First-principles data

Sn2GeSi [C2/m, no. 12] / GFN1-xTB (tight binding) / Voigt–Reuss–Hill shear modulus 24.73 GPa / Young's modulus (Voigt–Reuss–Hill average) 64.72 GPa / Hill-averaged Poisson ratio 0.309 / empirically estimated Vickers hardness 3.734 GPa / polycrystalline longitudinal sound velocity 4.161 km s⁻¹ / polycrystalline transverse sound velocity 2.189 km s⁻¹
Li5PSe [P4/mmm, no. 123] / MACE-MPA-0 (machine-learned potential) / Voigt–Reuss–Hill shear modulus 30.95 GPa / Young's modulus (Voigt–Reuss–Hill average) 74.49 GPa / elastic modulus C11 94.26 GPa / elastic modulus C12 1.23 GPa / elastic modulus C13 30.21 GPa / elastic modulus C33 65.00 GPa
Lu5Co4Cu [P4/mmm] / PET-OMat-S (machine-learned potential) / Voigt–Reuss–Hill shear modulus 46.44 GPa / Young's modulus (Voigt–Reuss–Hill average) 119.2 GPa / elastic modulus C11 159.0 GPa / elastic modulus C12 56.99 GPa / elastic modulus C13 59.02 GPa / elastic modulus C33 160.4 GPa
AlInPBi [Pmm2, no. 25] / PET-MAD-S 1.6 (machine-learned potential) / Voigt–Reuss–Hill shear modulus 24.93 GPa / Young's modulus (Voigt–Reuss–Hill average) 64.78 GPa / Hill-averaged Poisson ratio 0.299 / polycrystalline longitudinal sound velocity 3.953 km s⁻¹ / polycrystalline transverse sound velocity 2.117 km s⁻¹ / Debye temperature derived from elastic moduli 230.5 K
MgCd2CoO4 [R3m, no. 160] / PET-OMat-S (machine-learned potential) (remark: not the ground state) / Voigt–Reuss–Hill shear modulus 24.97 GPa / Young's modulus (Voigt–Reuss–Hill average) 69.25 GPa / elastic modulus C11 136.7 GPa / elastic modulus C12 77.57 GPa / elastic modulus C13 77.41 GPa / elastic modulus C33 187.8 GPa
Bi2Sb2S3Te3 [R-3m, no. 166] / PET-MAD-S 1.6+D3(BJ) (machine-learned potential) / Voigt–Reuss–Hill shear modulus 19.78 GPa / Young's modulus (Voigt–Reuss–Hill average) 50.02 GPa / elastic modulus C11 75.83 GPa / elastic modulus C12 23.33 GPa / elastic modulus C13 21.81 GPa / elastic modulus C33 44.19 GPa
TlInRuH6 [P312, no. 149] / DFT-r2SCAN / Voigt–Reuss–Hill shear modulus 18.44 GPa / Young's modulus (Voigt–Reuss–Hill average) 48.63 GPa / elastic modulus C11 103.2 GPa / elastic modulus C12 61.91 GPa / elastic modulus C13 16.79 GPa
Ba2SrAl2AsP3 [Cm] / SevenNet-0 (machine-learned potential) / Voigt–Reuss–Hill shear modulus 16.57 GPa / Young's modulus (Voigt–Reuss–Hill average) 43.14 GPa / Hill-averaged Poisson ratio 0.302 / polycrystalline longitudinal sound velocity 3.838 km s⁻¹ / polycrystalline transverse sound velocity 2.046 km s⁻¹ / Debye temperature derived from elastic moduli 226.2 K
Ti4C [I4_1/amd, no. 141] / PET-OMat-S (machine-learned potential) / Voigt–Reuss–Hill shear modulus 60.59 GPa / Young's modulus (Voigt–Reuss–Hill average) 158.7 GPa / elastic modulus C11 256.5 GPa / elastic modulus C12 81.64 GPa / elastic modulus C13 92.03 GPa / elastic modulus C33 207.3 GPa
HfMo2Si6 [C222, no. 21] / DFT-PBEsol / Voigt–Reuss–Hill shear modulus 141.8 GPa / Young's modulus (Voigt–Reuss–Hill average) 340.6 GPa / Hill-averaged Poisson ratio 0.201 / polycrystalline longitudinal sound velocity 7.311 km s⁻¹ / polycrystalline transverse sound velocity 4.471 km s⁻¹ / Debye temperature derived from elastic moduli 609.5 K
MgZnSe2 [Pmma, no. 51] / PET-MAD-S 1.6 (machine-learned potential) / Voigt–Reuss–Hill shear modulus 17.84 GPa / Young's modulus (Voigt–Reuss–Hill average) 48.22 GPa / Hill-averaged Poisson ratio 0.352 / polycrystalline longitudinal sound velocity 4.140 km s⁻¹ / polycrystalline transverse sound velocity 1.980 km s⁻¹ / Debye temperature derived from elastic moduli 234.5 K
Tl2SrPbBr6 [R3, no. 146] / SevenNet-l3i5 (machine-learned potential) / Voigt–Reuss–Hill shear modulus 4.98 GPa / Young's modulus (Voigt–Reuss–Hill average) 13.69 GPa / highest Γ-point phonon frequency of the simulation cell 128.9 cm-1 / Hill-averaged Poisson ratio 0.375 / polycrystalline longitudinal sound velocity 2.270 km s⁻¹ / polycrystalline transverse sound velocity 1.014 km s⁻¹
ZrPd2Ag [I4/mmm, no. 139] / MACE-MPA-0 (machine-learned potential) / Voigt–Reuss–Hill shear modulus 58.13 GPa / Young's modulus (Voigt–Reuss–Hill average) 154.7 GPa / elastic modulus C11 197.0 GPa / elastic modulus C12 112.7 GPa / elastic modulus C13 133.5 GPa / elastic modulus C33 221.6 GPa
Y2CS [P6_3/mmc, no. 194] / PET-MAD-S 1.6 (machine-learned potential) / Voigt–Reuss–Hill shear modulus 73.45 GPa / Young's modulus (Voigt–Reuss–Hill average) 177.0 GPa / elastic modulus C11 192.9 GPa / elastic modulus C12 46.02 GPa / elastic modulus C13 50.58 GPa / elastic modulus C33 221.3 GPa
ZnCdCl4 [P222_1, no. 17] / PET-MAD-S 1.6 (machine-learned potential) / Voigt–Reuss–Hill shear modulus 3.50 GPa / Young's modulus (Voigt–Reuss–Hill average) 9.30 GPa / Hill-averaged Poisson ratio 0.329 / polycrystalline longitudinal sound velocity 2.078 km s⁻¹ / polycrystalline transverse sound velocity 1.049 km s⁻¹ / Debye temperature derived from elastic moduli 115.5 K
TiZn2Ge [P4/mmm] / PET-MAD-S 1.6 (machine-learned potential) / Voigt–Reuss–Hill shear modulus 55.15 GPa / Young's modulus (Voigt–Reuss–Hill average) 140.8 GPa / elastic modulus C11 193.5 GPa / elastic modulus C12 70.71 GPa / elastic modulus C13 69.56 GPa / elastic modulus C33 146.8 GPa
Mg2Zn3Al [R-3m, no. 166] / PET-MAD-S 1.6 (machine-learned potential) / Voigt–Reuss–Hill shear modulus 23.65 GPa / Young's modulus (Voigt–Reuss–Hill average) 63.08 GPa / elastic modulus C11 99.98 GPa / elastic modulus C12 44.36 GPa / elastic modulus C13 45.86 GPa / elastic modulus C33 95.90 GPa
RbAg5 [P6/mmm, no. 191] / DFT-PBEsol / Voigt–Reuss–Hill shear modulus 27.49 GPa / Young's modulus (Voigt–Reuss–Hill average) 71.98 GPa / elastic modulus C11 87.02 GPa / elastic modulus C12 36.61 GPa / elastic modulus C13 52.84 GPa / elastic modulus C33 126.6 GPa
SrPdO3 [P6322] / SevenNet-0 (machine-learned potential) / Voigt–Reuss–Hill shear modulus 29.19 GPa / Young's modulus (Voigt–Reuss–Hill average) 78.30 GPa / elastic modulus C11 117.5 GPa / elastic modulus C12 72.33 GPa / elastic modulus C13 58.73 GPa / elastic modulus C33 125.5 GPa
La2TiInO6 [R-3, no. 148] / DFT-PBEsol / Voigt–Reuss–Hill shear modulus 49.84 GPa / Young's modulus (Voigt–Reuss–Hill average) 135.3 GPa / elastic modulus C11 264.9 GPa / elastic modulus C12 155.9 GPa / elastic modulus C13 97.36 GPa / elastic modulus C33 219.4 GPa
Mg6AlIn [P4/mmm, no. 123] / PET-OMat-S (machine-learned potential) / Voigt–Reuss–Hill shear modulus 17.59 GPa / Young's modulus (Voigt–Reuss–Hill average) 46.03 GPa / elastic modulus C11 57.46 GPa / elastic modulus C12 31.42 GPa / elastic modulus C13 32.15 GPa / elastic modulus C33 54.11 GPa
post-perovskite CaRuO3 / PET-OMAD-S (machine-learned potential) / Voigt–Reuss–Hill shear modulus 79.39 GPa / Young's modulus (Voigt–Reuss–Hill average) 206.0 GPa / Hill-averaged Poisson ratio 0.298 / polycrystalline longitudinal sound velocity 6.918 km s⁻¹ / polycrystalline transverse sound velocity 3.713 km s⁻¹ / Debye temperature derived from elastic moduli 556.6 K [observed: Debye temperature 607 K (polycrystal, calorimetric, low-temperature heat capacity)]
Pt5Ag3 [R-3m, no. 166] / EAM (force field) / Voigt–Reuss–Hill shear modulus 62.88 GPa / Young's modulus (Voigt–Reuss–Hill average) 173.1 GPa / elastic modulus C11 347.6 GPa / elastic modulus C12 200.7 GPa / elastic modulus C13 176.3 GPa / elastic modulus C33 304.3 GPa
Cu2ScInS3Te [P1, no. 1] / PET-OMat-S (machine-learned potential) / Voigt–Reuss–Hill shear modulus 17.92 GPa / Young's modulus (Voigt–Reuss–Hill average) 48.08 GPa / highest Γ-point phonon frequency of the simulation cell 341.6 cm-1 / Hill-averaged Poisson ratio 0.342 / polycrystalline longitudinal sound velocity 4.033 km s⁻¹ / polycrystalline transverse sound velocity 1.978 km s⁻¹